Simulation summary

With DFT (r2SCAN), we obtain for Bi2 O2 Se1 [I4/mmm, #139] (-2.4% uniaxial strain along [100]) an orientationally averaged effective hole mass (harmonic average) of 0.495 m0, an elastic strain energy of 4.533 meV/atom and a σ_uniaxial (tensile > 0) of -3.134 GPa. Experimentally, unstrained Bi2 O2 Se1 (I4/mmm) has a hole mass of 0.3 m_e (single crystal, transverse, ARPES).